At the DFT (r2SCAN) level, a (0001)-oriented hcp Ru surface (8.6-Å-thick slab) shows a WF of 4.98 eV. When it is measured, the work function is 5.52 eV (single crystal, (0001) face, photoemission).
According to r2SCAN+rVV10, a (112̄0)-oriented WC-type MoP surface (4.8-Å-thick slab) has a WF of 4.87 eV.
At the DFT (PBE) level, a (001)-oriented FeB-type HfSi surface (10.4-Å-thick slab) shows a WF of 4.03 eV.
At the WC level, a (101̄0)-oriented Na3As-type Na₃Sb surface (13.9-Å-thick slab) shows a WF of 3.17 eV.
At the PW91 level, the (110) surface of Heusler MnRh2Ge (Fm-3m) (6.4 Å film) shows a WF of 4.42 eV.
At the DFT (r2SCAN) level, a (001)-oriented CoLiAs surface (P4/nmm, tetragonal) (6.1-Å-thick slab) shows a WF of 3.02 eV.
According to DFT (PBE), a sheet of PdTa2S3Te2Se (remark: doubtful) has a WF of 5.02 eV.
According to DFT (PBEsol), the (100) surface of RuPt (Pmn21) (6.8 Å film) has a WF of 5.01 eV.
At the PBEsol+D3(BJ) level, a (111) film of LiZn (about 11 Å thick) shows a WF of 2.84 eV.
At the DFT (PBE) level, a (0001)-oriented Bi₃Pt₂Sb surface (R3̄, rhombohedral) (4.0-Å-thick slab) shows a WF of 3.87 eV.
At the DFT (PBEsol) level, a (100)-oriented Cu₃Se₂ surface (P4̄2₁m, tetragonal) (12.5-Å-thick slab) shows a WF of 5.48 eV.
According to vdW-DF-cx, a (010)-oriented TiSi surface (Cmmm, orthorhombic) (12.7-Å-thick slab) has a WF of 3.71 eV.
According to DFT (LDA), a (112̄0)-oriented Si₂CGe surface (R3m, rhombohedral) (8.3-Å-thick slab) has a WF of 4.62 eV.
According to DFT (PBE), the (001) surface of MnP-type NiSi (Pnma) (11.0 Å film) has a WF of 4.41 eV. Experiment gives NiSi (Pnma) a work function of 4.82 eV.
At the DFT (PBEsol) level, a (100)-oriented VTiSi₂ surface (Immm, orthorhombic) (6.8-Å-thick slab) shows a WF of 4.07 eV.
According to DFT (PBEsol), the (100) surface of CsAgF3 (I4/mcm) (6.3 Å film) has a WF of 6.25 eV.
At the r2SCAN+SOC level, a (110) thin film of Mo₂W (approximately 9 Å thick) shows a WF of 4.75 eV.
According to DFT (PBE), a (110) thin film of In₂Au (approximately 9 Å thick) has a WF of 4.25 eV.
At the DFT (PBEsol) level, a (100)-oriented RuC₂ surface (Pmmn, orthorhombic) (6.4-Å-thick slab) shows a WF of 4.75 eV.
According to DFT (r2SCAN), a (001)-oriented CoIrGeSi surface (P2₁, monoclinic) (4.8-Å-thick slab) has a WF of 4.72 eV.
According to DFT (PBE), a (001)-oriented TiHfSi surface (Cmcm, orthorhombic) (6.4-Å-thick slab) has a WF of 3.45 eV.
At the DFT (PBE) level, a (100)-oriented ZrSiS surface (P4/nmm, tetragonal) (8.9-Å-thick slab) shows a WF of 4.46 eV.
According to DFT (PBE), a (001)-oriented Bi₂In₂Ni₃ surface (C2/m, monoclinic) (15.6-Å-thick slab) has a WF of 4.16 eV.
At the DFT (PBEsol) level, the (100) surface of RuCuAl4 (I422) (11.9 Å film) shows a WF of 4.17 eV.
According to vdW-DF-cx, a 2D sheet of WTaS₄ (Cm, monoclinic) (2 ML) has a WF of 5.82 eV.
According to DFT (r2SCAN), a (112̄0)-oriented VZrC₂ surface (R3̄m, rhombohedral) (7.8-Å-thick slab) has a WF of 3.52 eV.
At the r2SCAN+rVV10 level, a (001)-oriented MoWC surface (P2₁/c, monoclinic) (12.2-Å-thick slab) shows a WF of 4.33 eV.
At the DFT (PBE) level, a (101̄0)-oriented TiTa₂C₃ surface (P3̄m1, trigonal) (10.9-Å-thick slab) shows a WF of 4.32 eV.
According to PW91, a (110)-oriented AlGaMn₂ surface (Pmmm, orthorhombic) (8.7-Å-thick slab) has a WF of 4.41 eV.
According to rev-vdW-DF2, a 2D sheet of Cr₂SeTe (P4mm, tetragonal) (1 ML) (remark: doubtful) has a WF of 4.02 eV.
At the DFT (PBE) level, a (0001)-oriented dhcp Co surface (P6₃/mmc, hexagonal) (10.1-Å-thick slab) shows a WF of 4.92 eV. As measured, Co (hcp, P63/mmc) has a work function of 5.1 eV ((0001) face, 300 K, photoemission).
According to r2SCAN+rVV10, the (11-20) surface of PtNiSi (P3m1) (5.8 Å film) has a WF of 5.01 eV.